Simulation summary

Sr-Cu-Ga-Sn compound SrCuGa₂Sn (Imm2, no. 44) by DFT-LDA -> volume 20.4 Å³/atom
CsVOBr₃Cl (P1, no. 1) by HSE -> volume 33.9 Å³/atom
strontium copper oxide (SrCu₂O₂) (I4₁/amd, no. 141) by PET-OMAD-S (machine-learned potential) -> volume 14.2 Å³/atom
CdZn3TeSSe2 (Amm2) by MACE-MPA-0 (machine-learned potential) -> volume 25.9 Å³/atom
RbTaSI₂Cl₂ (C2, no. 5) by DFT-LDA -> volume 30.5 Å³/atom
Sb2AsS2 (C2/m) by DFT-LDA -> volume 22.9 Å³/atom; vs experiment: volume = 24.04 Å³/atom (diffraction)
SrNbNO₂ (I4cm, no. 108) by HSE -> volume 13.4 Å³/atom
beta-tungsten diphosphide, ε_biax = +2% in the (001) plane by GGA-PBEsol -> volume 14.8 Å³/atom; vs experiment: unstrained WP2 (Cmc21): volume = 14.64 Å³/atom (diffraction)
calcium magnesium hydride (Ca₂MgH₆) (P3̄m1, no. 164) by WC -> volume 10.1 Å³/atom
In₂NAs (Pmc2₁, no. 26) by r²SCAN -> volume 21.2 Å³/atom
tin carbide (Sn₁₃C) (I4̄m2, no. 119) by DFT-LDA -> volume 30.0 Å³/atom
Mg3ZnO4 (Cmmm) by r²SCAN -> volume 9.4 Å³/atom